[PET-OMAD-S (machine-learned potential)] IrO2 (Pa-3): bulk modulus B0 = 314 GPa
[GGA-PBEsol] NbIr3 (No. 194): electronic DOS in a window of about ±0.2 eV centered on the Fermi energy = 0.347 states/eV per atom
[r²SCAN] orthorhombic ZnSiN2 (No. 33): wavenumber of the lowest-lying optical phonon at the Brillouin zone centre (negative if imaginary) = 145.2 1/cm, average ε∞ = 4.793, static refractive index n(0) averaged over directions = 2.189; vs experiment: ZnSiN2 (Pna21): refractive index = 2.18 (film, at 676.4 nm, in the basal plane, TM guided mode, assumed to be n_y)
[HSE06@PBE] KSrCO3F (No. 187), (0001) plane strained biaxially by -3%: calculated Eg (direct) = 6.051 eV; vs experiment: unstrained KSrCO3F (P-6m2): optical gap = 6.36 eV (single crystal, UV transmission cut-off wavelength)
[HSE] Cu3Al5 (No. 38): mean atomic volume = 14.4 Å³/atom
[HSE] Nb4CuAl (No. 97): mean atomic volume = 16.6 Å³/atom
[SOGGA] In4GaP4As (No. 44): electron effective mass = 0.05 m0
[GGA-PBEsol] Rh2Co3Ni (No. 12), +2% [001] uniaxial strain: electronic DOS in a window of about ±0.2 eV centered on the Fermi energy = 1.363 states/eV per atom, spin polarization around the Fermi energy = -21.33 %, maximum site-projected spin moment = 1.822 Bohr magnetons, ΔE vs. the undeformed cell = 2.903 meV atom⁻¹, σ (uniaxial, tension positive) = 3.754 GPa
[GGA-PBEsol] La3Ag2Al (P-3m1): mean atomic volume = 26.5 Å³/atom
[MACE-MPA-0 (machine-learned potential)] Zr8AgAuIn2 (No. 12): E_form = -0.24 eV/atom
[GAM] Be2CdZnO4 (P3m1) (remark: doubtful): average ε∞ = 4.408, static refractive index n(0) averaged over directions = 2.100
[DFT-LDA] BaPdGe3 (No. 107), at 2 GPa: mean atomic volume = 20.2 Å³/atom
[GGA-PBEsol] CsZnBiF6 (No. 149), (10-10) plane strained biaxially by -1.5%: ΔE vs. the undeformed cell = 0.784 meV atom⁻¹, mean in-plane stress σ∥ (positive = tensile) = -0.408 GPa
[r²SCAN] epsilon-Ag3Sn (No. 59), (001) plane strained biaxially by +2%: wavenumber of the lowest-lying optical phonon at the Brillouin zone centre (negative if imaginary) = 59.39 1/cm
[N12] KNa4CuO2Se (No. 123), -3% [001] uniaxial strain (remark: without LO-TO splitting): highest optical phonon frequency at Γ = 689 1/cm
[r²SCAN] PbSnSSe (No. 160), (0001) plane strained biaxially by -3%: ΔE vs. the undeformed cell = 13.01 meV atom⁻¹, mean in-plane stress σ∥ (positive = tensile) = -2.524 GPa